Within r2SCAN+rVV10, CAsOF7 (Cm) is found to have a cell volume per atom of 12.8 Å³ per atom.
Sr₄PtSb₂ (I4̄2d) was studied in r2SCAN, where its cell volume per atom equals 33.5 Å³ per atom.
Within r2SCAN, BaCo₂Al₉ (P6/mmm) is found to have a cell volume per atom of 17.7 Å³ per atom.
Within r2SCAN+rVV10, Fr₄SF₂ (Cmmm) is found to have a cell volume per atom of 35.7 Å³ per atom.
Within r2SCAN, alpha-AlF₃ is found to have a cell volume per atom of 10.7 Å³ per atom. In experiments on AlF3 (R-3c), the volume is 10.92 Å³/atom (diffraction).
NH₄In₈(PH₄)I₁₀ (Pm) was studied in r2SCAN+rVV10, where its cell volume per atom equals 27.8 Å³ per atom.
Zr₂OsPtSb₂ (P2₁/m) was studied in r2SCAN, where its cell volume per atom equals 19.6 Å³ per atom.
AlVO₄ (P3₁21) was studied in r2SCAN+U, where its cell volume per atom equals 15.5 Å³ per atom.